Relaxed structures from a DFT study of Bi on S's site in ZnS (F-43m)

They can include metastable forms and reference structures, such as a clean host or a free molecule. Learned potentials proposed many of the starting structures, and made any amorphous part.

A periodic cell (BiS26Zn27, charge +2, net moment 1 μB), relaxed in HSE06 with forces of up to 0.11 eV/Å left:
54
Lattice="-8.0852 0 8.0852 0 8.0852 8.0852 -8.0852 8.0852 0" pbc="T T T"
Zn -2.712 5.389 2.71
Zn -0.293 3.1 2.992
Zn -5.128 7.935 2.973
S -4.023 3.996 4.048
S -9.371 9.386 3.993
S -6.737 6.705 4.062
Zn -10.773 5.394 5.391
Zn -5.36 5.386 5.365
Zn -2.684 8.016 5.39
Zn -8.032 8.07 5.435
Zn -10.776 10.753 5.395
Zn -5.357 10.757 5.449
Zn -8.089 13.47 5.415
S -6.795 4.08 6.69
S -4.035 6.694 6.747
S -9.441 6.757 6.726
S -9.428 12.082 6.732
S -12.18 9.39 6.802
S -6.718 9.422 6.754
Zn -5.11 3.107 7.794
Zn -0.26 7.94 7.811
Zn -8.081 5.46 8.08
Zn -10.732 8.073 8.132
Zn -5.376 8.073 8.082
Zn -8.065 10.766 8.097
Zn -2.744 10.763 8.062
Zn -5.393 13.446 8.103
Zn -10.743 13.471 8.071
S -9.461 4.066 9.372
S -12.116 6.717 9.431
S -6.728 6.738 9.434
Bi -14.776 9.281 9.426
S -9.411 9.424 9.443
S -4.045 9.425 9.424
S -6.728 12.109 9.434
S -9.425 14.804 9.443
S -12.082 12.149 9.494
Zn -2.731 8.075 10.738
Zn -5.377 5.457 10.783
Zn -8.081 8.074 10.784
Zn -10.716 10.759 10.806
Zn -5.392 10.767 10.77
Zn -8.059 13.447 10.77
S -9.414 6.692 12.124
S -6.739 9.425 12.115
S -9.424 12.153 12.125
S -12.107 14.839 12.143
S -12.031 9.463 12.218
S -14.751 12.144 12.163
Zn -5.423 8.077 13.432
Zn -8.099 10.766 13.416
S -9.511 9.47 14.733
S -12.123 12.152 14.826
S -14.803 14.801 14.819

A periodic cell (BiS26Zn27, charge +5), relaxed in DD-RSH-CAM with forces of up to 0.12 eV/Å left:
54
Lattice="-8.0852 0 8.0852 0 8.0852 8.0852 -8.0852 8.0852 0" pbc="T T T"
Zn -2.803 5.504 2.879
Zn -5.117 7.826 2.973
Zn -0.421 3.12 3.348
S -4.001 3.95 4.088
S -6.749 6.7 4.084
S -9.429 9.328 4.056
Zn -5.207 5.505 5.287
Zn -2.782 7.904 5.307
Zn -8.04 8.088 5.462
Zn -10.725 10.678 5.45
Zn -5.381 10.723 5.471
Zn -7.968 13.406 5.458
S -9.466 6.75 6.708
S -12.121 9.328 6.745
S -6.791 3.956 6.824
S -3.99 6.683 6.846
S -6.727 9.416 6.771
S -9.416 12.107 6.76
Zn -4.742 3.12 7.67
Zn -0.429 7.429 7.662
Zn -8.091 5.633 8.083
Zn -10.714 8.088 8.133
Zn -5.403 8.093 8.1
Zn -8.068 10.756 8.107
Zn -2.936 10.788 8.094
Zn -5.39 13.403 8.141
Zn -10.717 13.407 8.208
Bi -7.631 2.248 8.545
S -9.353 3.956 9.385
S -12.093 6.7 9.423
S -9.406 9.417 9.447
S -6.731 12.094 9.444
S -6.714 6.75 9.461
S -4.066 9.407 9.457
S -9.42 14.806 9.546
S -12.112 12.108 9.554
Zn -5.383 5.463 10.794
Zn -8.077 8.093 10.771
Zn -2.772 8.082 10.787
Zn -10.706 10.723 10.794
Zn -5.404 10.773 10.772
Zn -8.031 13.404 10.787
S -6.72 9.408 12.107
S -14.707 12.107 12.149
S -9.462 12.155 12.121
S -12.119 14.815 12.142
S -9.33 6.682 12.184
S -12.072 9.435 12.189
Zn -8.082 10.788 13.24
Zn -5.391 8.082 13.403
Zn -10.789 13.484 13.471
S -12.138 12.155 14.798
S -14.717 14.805 14.839
S -9.342 9.488 14.918

A periodic cell (BiS26Zn27, charge +4, net moment 1 μB), relaxed in DD-RSH-CAM with forces of up to 0.16 eV/Å left:
54
Lattice="-8.0852 0 8.0852 0 8.0852 8.0852 -8.0852 8.0852 0" pbc="T T T"
Zn -2.787 5.422 2.843
Zn -5.143 7.746 2.949
Zn -0.385 3.168 3.409
S -4.018 3.913 4.072
S -6.759 6.645 4.093
S -9.39 9.339 4.067
Zn -5.246 5.419 5.307
Zn -2.806 8.015 5.285
Zn -10.73 10.665 5.444
Zn -8.031 8.054 5.477
Zn -5.383 10.736 5.457
Zn -8.039 13.521 5.5
S -9.442 6.708 6.734
S -4.032 6.679 6.772
S -12.113 9.343 6.784
S -6.724 9.412 6.766
S -9.428 12.107 6.75
S -6.797 3.841 6.871
Zn -4.675 3.176 7.702
Zn -0.382 7.779 7.706
Zn -2.85 10.698 8.022
Zn -8.081 5.523 8.094
Zn -10.702 8.056 8.142
Zn -5.399 8.064 8.088
Zn -8.081 10.752 8.096
Zn -5.414 13.399 8.105
Zn -10.672 13.525 8.141
Bi -7.331 2.261 8.837
S -9.299 3.836 9.375
S -12.086 6.647 9.414
S -6.729 6.729 9.447
S -4.065 9.398 9.438
S -6.742 12.091 9.434
S -9.414 9.412 9.451
S -12.019 12.222 9.543
S -9.367 14.873 9.503
Zn -5.375 5.486 10.804
Zn -8.089 8.065 10.776
Zn -2.745 8.093 10.773
Zn -10.719 10.737 10.793
Zn -5.424 10.741 10.752
Zn -8.069 13.399 10.765
S -9.405 6.679 12.141
S -12.192 9.447 12.069
S -6.739 9.398 12.11
S -9.446 12.137 12.13
S -14.72 12.219 12.241
S -12.102 14.846 12.159
Zn -8.152 10.7 13.324
Zn -5.405 8.093 13.429
Zn -10.79 13.466 13.472
S -9.57 9.428 14.689
S -12.13 12.136 14.815
S -14.761 14.87 14.888

A periodic cell (BiS26Zn27, charge +3), relaxed in DD-RSH-CAM with forces of up to 0.24 eV/Å left:
54
Lattice="-8.0852 0 8.0852 0 8.0852 8.0852 -8.0852 8.0852 0" pbc="T T T"
Zn -5.281 5.283 0.117
Zn -2.748 0.067 2.715
Zn -5.375 2.684 2.725
Zn -8.043 5.396 2.676
Zn -2.543 5.254 2.76
Zn -0.217 2.976 3.08
S -6.747 6.841 3.942
S -4.029 4.02 4.099
S -9.458 9.42 4.142
Zn -2.849 8.083 5.238
Zn -5.395 5.542 5.255
Zn -2.61 2.809 5.416
Zn -10.763 5.415 5.4
Zn -8.023 8.088 5.442
Zn -5.357 10.755 5.443
Zn -8.125 13.475 5.473
S -6.834 4.222 6.558
S -4.036 6.737 6.734
S -9.431 6.77 6.729
S -6.713 9.439 6.761
S -9.423 12.15 6.869
S -12.274 9.404 6.983
Zn -5.035 3.453 7.586
Zn -0.683 7.833 7.571
Zn -8.086 5.47 8.099
Zn -5.377 8.098 8.094
Zn -8.032 10.749 8.14
Zn -2.733 10.799 8.093
Zn -10.678 8.025 8.193
Zn -10.793 13.545 8.178
Bi -14.423 9.024 8.564
S -9.306 3.938 9.399
S -6.743 6.772 9.441
S -4.043 9.456 9.435
S -11.925 6.557 9.481
S -9.404 9.433 9.473
S -6.713 12.111 9.473
S -12.16 12.182 9.501
S -9.416 14.91 9.471
Zn -13.276 7.931 10.738
Zn -5.426 5.499 10.816
Zn -8.074 8.087 10.816
Zn -10.749 10.78 10.772
S -12.206 9.478 12.024
S -9.462 12.2 12.065
S -9.4 6.724 12.191
S -6.734 9.438 12.158
S -12.116 14.86 12.164
S -14.77 12.208 12.252
Zn -5.39 8.111 13.424
Zn -8.111 10.828 13.367
S -9.634 9.549 14.589
S -12.111 12.149 14.809
S -14.739 14.938 15.066

A periodic cell (BiS26Zn27, charge +2, net moment 3 μB), relaxed in DD-RSH-CAM:
54
Lattice="-8.0852 0 8.0852 0 8.0852 8.0852 -8.0852 8.0852 0" pbc="T T T"
Zn -5.386 2.701 2.694
Zn -0.305 3.008 3.001
Zn -5.077 7.78 3.003
S -4.039 4.048 4.045
S -6.78 6.719 4.055
S -9.45 9.389 4.064
Zn -2.692 2.712 5.389
Zn -10.777 5.399 5.39
Zn -5.388 5.399 5.387
Zn -8.074 8.095 5.441
Zn -5.399 10.77 5.443
S -6.779 4.06 6.711
S -9.429 6.731 6.736
S -4.033 6.735 6.73
S -12.104 9.39 6.716
S -9.432 12.133 6.736
S -6.739 9.427 6.757
Zn -5.08 3.008 7.778
Zn -0.307 7.78 7.775
Zn -8.07 5.443 8.094
Zn -2.692 5.398 8.082
Zn -10.726 8.095 8.09
Zn -5.386 8.086 8.084
Zn -8.084 10.785 8.084
Zn -2.747 10.771 8.094
Zn -5.393 13.421 8.09
S -9.453 4.062 9.386
S -12.111 6.719 9.385
S -6.736 6.757 9.433
Bi -14.821 9.448 9.431
S -9.411 9.427 9.427
S -4.058 9.427 9.437
S -6.735 12.111 9.431
S -12.099 12.145 9.48
S -9.443 14.801 9.479
Zn -10.781 5.397 10.779
Zn -5.399 5.444 10.769
Zn -8.085 8.088 10.782
Zn -2.745 8.095 10.772
Zn -10.722 10.77 10.77
Zn -8.075 13.421 10.774
S -9.437 6.734 12.131
S -6.728 9.428 12.109
S -12.107 9.48 12.144
S -9.439 12.129 12.137
S -12.124 14.816 12.129
S -14.774 12.146 12.152
Zn -5.395 8.094 13.423
Zn -8.073 10.77 13.421
Zn -8.085 5.398 13.475
Zn -10.778 8.098 13.473
S -9.449 9.48 14.805
S -12.116 12.128 14.812
S -14.774 14.801 14.809

A periodic cell (BiS26Zn27, charge +1, net moment 2 μB), relaxed in DD-RSH-CAM:
54
Lattice="-8.0852 0 8.0852 0 8.0852 8.0852 -8.0852 8.0852 0" pbc="T T T"
Zn -5.402 5.393 0.023
Zn -8.059 5.392 2.68
Zn -2.7 5.383 2.7
Zn -0.254 2.952 2.934
Zn -5.166 7.976 2.925
S -4.035 4.021 4.046
S -6.729 6.712 4.068
S -9.445 9.388 4.061
Zn -10.778 5.393 5.389
Zn -5.38 5.383 5.382
Zn -2.691 8.032 5.39
Zn -8.056 8.074 5.416
Zn -10.774 10.774 5.392
Zn -5.375 10.772 5.429
Zn -8.081 13.467 5.4
S -6.779 4.064 6.7
S -9.435 6.74 6.735
S -4.041 6.709 6.748
S -12.107 9.389 6.72
S -6.73 9.427 6.745
S -9.428 12.109 6.739
Zn -5.155 2.952 7.824
Zn -0.236 7.98 7.838
Zn -8.08 5.427 8.086
Zn -10.754 8.075 8.112
Zn -5.383 8.083 8.081
Zn -8.076 10.773 8.091
Zn -2.737 10.781 8.072
Zn -10.765 13.467 8.086
S -9.462 4.063 9.39
S -12.103 6.716 9.442
S -6.735 6.742 9.432
Bi -14.813 9.382 9.438
S -9.424 9.427 9.437
S -4.045 9.428 9.428
S -6.733 12.117 9.434
S -9.438 14.811 9.43
S -12.103 12.135 9.466
Zn -5.393 5.422 10.773
Zn -8.086 8.083 10.783
Zn -2.719 8.079 10.757
Zn -10.741 10.772 10.791
Zn -5.39 10.776 10.776
S -9.42 6.709 12.124
S -6.738 9.428 12.121
S -9.423 12.16 12.11
S -12.123 14.82 12.126
S -12.041 9.467 12.212
S -14.784 12.136 12.151
Zn -5.408 8.078 13.445
Zn -8.095 10.781 13.427
S -9.514 9.482 14.737
S -12.141 12.159 14.832
S -14.819 14.808 14.809

A periodic cell (BiS26Zn27, charge -1), relaxed in DD-RSH-CAM:
54
Lattice="-8.0852 0 8.0852 0 8.0852 8.0852 -8.0852 8.0852 0" pbc="T T T"
Zn -5.385 2.704 2.697
Zn -8.086 5.401 2.699
Zn -10.773 8.084 2.698
Zn -0.108 2.805 2.805
Zn -5.294 7.991 2.786
S -4.037 4.048 4.044
S -6.742 6.699 4.08
S -9.478 9.42 4.09
Zn -8.082 2.697 5.403
Zn -2.693 2.707 5.388
Zn -10.778 5.388 5.391
Zn -5.39 5.401 5.386
Zn -13.471 8.084 5.395
Zn -8.085 8.084 5.383
S -6.734 4.085 6.692
S -9.426 6.729 6.741
S -4.035 6.736 6.73
S -12.076 9.42 6.688
S -6.736 9.429 6.735
S -9.432 12.132 6.735
Zn -5.272 2.808 7.973
Zn -0.095 7.987 7.988
Zn -10.765 2.698 8.085
Zn -13.469 5.401 8.081
Zn -8.081 5.378 8.086
Zn -2.691 5.4 8.082
Zn -10.784 8.084 8.081
Zn -5.384 8.086 8.08
Zn -8.086 10.788 8.081
S -9.475 4.086 9.431
S -12.085 6.697 9.424
S -6.735 6.733 9.433
S -9.431 9.43 9.43
S -4.038 9.43 9.435
Bi -14.821 9.462 9.427
S -6.735 12.128 9.432
S -12.076 12.173 9.437
S -9.471 14.779 9.442
Zn -10.781 5.4 10.777
Zn -8.087 8.086 10.783
Zn -10.79 10.782 10.78
Zn -13.475 13.467 10.779
S -9.435 6.735 12.132
S -6.732 9.43 12.129
S -9.429 12.118 12.129
S -12.126 14.813 12.126
S -12.091 9.433 12.162
S -14.817 12.172 12.174
Zn -8.082 5.4 13.476
Zn -10.779 8.102 13.472
Zn -13.473 10.783 13.461
S -9.467 9.432 14.786
S -12.124 12.117 14.824
S -14.811 14.781 14.783

A periodic cell (BiS26Zn27, charge +3, net moment 2 μB), relaxed in DD-RSH-CAM with forces of up to 0.11 eV/Å left:
54
Lattice="-8.0852 0 8.0852 0 8.0852 8.0852 -8.0852 8.0852 0" pbc="T T T"
Zn -2.655 5.322 2.703
Zn -0.31 2.966 2.998
Zn -5.012 7.78 3.014
S -6.8 6.828 3.99
S -4.098 4.047 4.055
S -9.511 9.417 4.119
Zn -5.421 5.518 5.312
Zn -8.1 13.403 5.339
Zn -2.689 2.813 5.376
Zn -10.786 5.411 5.391
Zn -5.38 10.764 5.431
Zn -8.078 8.127 5.457
S -6.835 4.196 6.626
S -9.472 6.783 6.731
S -4.03 6.754 6.723
S -6.728 9.445 6.751
S -9.449 12.13 6.786
S -12.388 9.409 6.997
Zn -5.004 3.531 7.699
Zn -0.318 7.779 7.7
Zn -8.115 5.496 8.102
Zn -2.617 5.518 8.11
Zn -5.388 8.098 8.081
Zn -8.074 10.768 8.099
Zn -2.739 10.763 8.071
Zn -5.395 13.379 8.082
Zn -10.724 8.071 8.159
Bi -14.276 9.285 8.882
S -9.413 4.009 9.371
S -12.091 6.643 9.407
S -6.736 6.765 9.43
S -9.422 9.438 9.446
S -4.058 9.446 9.421
S -6.749 12.116 9.438
S -12.014 12.282 9.53
S -9.378 14.913 9.491
Zn -5.41 5.495 10.808
Zn -8.091 8.078 10.783
Zn -2.762 8.127 10.768
Zn -10.701 10.797 10.784
Zn -5.41 10.769 10.762
Zn -8.065 13.459 10.758
S -9.433 6.706 12.123
S -6.752 9.438 12.114
S -12.078 9.491 12.132
S -14.764 12.089 12.1
S -9.428 12.184 12.123
S -12.121 14.869 12.162
Zn -5.466 8.07 13.414
Zn -8.089 10.797 13.393
Zn -10.761 8.098 13.453
S -9.438 9.492 14.77
S -12.109 12.125 14.801
S -14.802 14.722 14.773

A periodic cell (BiS26Zn27, charge +2, net moment 1 μB), relaxed in DD-RSH-CAM:
54
Lattice="-8.0852 0 8.0852 0 8.0852 8.0852 -8.0852 8.0852 0" pbc="T T T"
Zn -2.706 5.371 2.707
Zn -0.309 3.126 3.002
Zn -5.114 7.928 2.986
S -9.359 9.39 3.985
S -4.026 3.984 4.051
S -6.725 6.702 4.066
Zn -10.773 5.398 5.389
Zn -5.365 5.373 5.37
Zn -2.682 8.013 5.393
Zn -8.03 8.07 5.429
Zn -10.776 10.731 5.399
Zn -8.084 13.454 5.411
Zn -5.355 10.758 5.451
S -6.807 4.08 6.689
S -4.034 6.691 6.748
S -9.447 6.771 6.726
S -6.717 9.421 6.749
S -9.425 12.071 6.735
S -12.197 9.396 6.819
Zn -5.101 3.14 7.784
Zn -0.277 7.933 7.796
Zn -8.083 5.465 8.076
Zn -10.741 8.076 8.138
Zn -5.376 8.071 8.081
Zn -8.062 10.758 8.1
Zn -2.747 10.764 8.062
Zn -10.744 13.458 8.078
Zn -5.399 13.453 8.111
S -9.458 4.066 9.358
S -12.109 6.71 9.443
S -6.728 6.74 9.434
Bi -14.773 9.282 9.396
S -9.415 9.422 9.447
S -4.043 9.422 9.423
S -6.73 12.11 9.435
S -9.426 14.802 9.432
S -12.082 12.151 9.504
Zn -2.72 8.077 10.735
Zn -5.375 5.461 10.787
Zn -8.079 8.073 10.785
Zn -10.717 10.759 10.805
Zn -5.394 10.761 10.767
Zn -8.053 13.456 10.765
S -9.413 6.691 12.123
S -6.739 9.424 12.12
S -9.42 12.163 12.116
S -12.105 14.855 12.144
S -12.028 9.463 12.221
S -14.743 12.139 12.16
Zn -5.428 8.078 13.442
Zn -8.1 10.768 13.413
S -9.511 9.476 14.734
S -12.128 12.164 14.832
S -14.815 14.795 14.817

A periodic cell (BiS26Zn27, net moment 1 μB), relaxed in HSE06 with forces of up to 0.23 eV/Å left:
54
Lattice="-8.0852 0 8.0852 0 8.0852 8.0852 -8.0852 8.0852 0" pbc="T T T"
Zn -5.379 5.375 0.004
Zn -2.672 0.009 2.677
Zn -2.701 5.385 2.719
Zn -5.263 7.938 2.842
S -9.41 9.449 4.034
S -4.045 4.021 4.057
S -6.755 6.678 4.088
Zn -10.779 5.391 5.392
Zn -5.386 5.387 5.391
Zn -0.019 5.383 5.401
Zn -8.074 8.091 5.392
Zn -2.7 8.067 5.396
Zn -10.777 10.765 5.391
Zn -5.37 10.765 5.408
S -6.793 4.087 6.687
S -4.047 6.718 6.742
S -9.445 6.76 6.732
S -12.142 9.431 6.747
S -6.734 9.427 6.745
S -9.438 12.104 6.744
Zn -5.278 2.936 7.941
Zn -0.105 7.944 7.917
Zn -8.101 5.428 8.085
Zn -10.792 8.082 8.109
Zn -5.383 8.088 8.086
Zn -8.082 10.777 8.094
Zn -2.684 10.763 8.08
Zn -10.781 13.47 8.083
S -9.481 4.096 9.408
S -12.091 6.679 9.437
S -6.739 6.745 9.436
S -9.436 9.424 9.438
S -4.036 9.429 9.434
S -6.734 12.12 9.436
S -9.458 14.776 9.429
Bi -14.828 9.363 9.457
S -12.096 12.16 9.47
Zn -5.384 5.429 10.792
Zn -8.094 8.083 10.79
Zn -10.787 10.755 10.796
Zn -5.391 10.778 10.78
Zn -8.091 13.465 10.777
Zn -8.166 2.952 10.894
S -9.434 6.722 12.139
S -6.74 9.426 12.128
S -9.444 12.119 12.127
S -12.104 14.845 12.13
S -12.09 9.416 12.18
S -14.771 12.186 12.198
Zn -5.402 8.08 13.467
Zn -8.11 10.76 13.459
S -9.475 9.418 14.777
S -12.11 12.117 14.826
S -14.798 14.752 14.774

A periodic cell (BiS26Zn27, net moment 1 μB), relaxed in DD-RSH-CAM with forces of up to 0.20 eV/Å left:
54
Lattice="-8.0852 0 8.0852 0 8.0852 8.0852 -8.0852 8.0852 0" pbc="T T T"
Zn -5.378 5.373 0.006
Zn -2.665 0.012 2.675
Zn -2.701 5.381 2.722
Zn -5.258 7.928 2.854
S -9.404 9.455 4.028
S -4.045 4.019 4.059
S -6.762 6.675 4.091
Zn -10.779 5.39 5.391
Zn -5.389 5.381 5.392
Zn -8.075 8.095 5.391
Zn -2.7 8.059 5.398
Zn -10.778 10.756 5.391
Zn -5.368 10.763 5.412
Zn -8.103 13.463 5.402
S -6.804 4.091 6.684
S -4.05 6.716 6.741
S -9.451 6.768 6.728
S -6.733 9.428 6.747
S -9.439 12.102 6.742
S -12.149 9.437 6.752
Zn -5.291 2.944 7.946
Zn -0.109 7.935 7.908
Zn -8.105 5.436 8.081
Zn -10.798 8.086 8.109
Zn -5.382 8.086 8.086
Zn -8.082 10.775 8.094
Zn -2.68 10.76 8.081
Zn -10.782 13.465 8.083
S -9.48 4.099 9.404
S -12.09 6.679 9.438
S -6.739 6.746 9.436
S -9.437 9.425 9.439
S -4.035 9.43 9.433
S -6.734 12.118 9.436
S -9.459 14.775 9.426
Bi -14.828 9.355 9.457
S -12.097 12.164 9.473
Zn -5.378 5.436 10.794
Zn -8.094 8.082 10.79
Zn -10.79 10.753 10.794
Zn -5.389 10.777 10.78
Zn -8.092 13.463 10.774
Zn -8.159 2.963 10.894
S -9.432 6.72 12.14
S -6.741 9.427 12.125
S -9.446 12.12 12.123
S -12.098 14.854 12.132
S -12.088 9.416 12.182
S -14.76 12.191 12.201
Zn -5.4 8.083 13.467
Zn -8.112 10.759 13.454
S -9.475 9.418 14.774
S -12.107 12.117 14.828
S -14.792 14.749 14.771
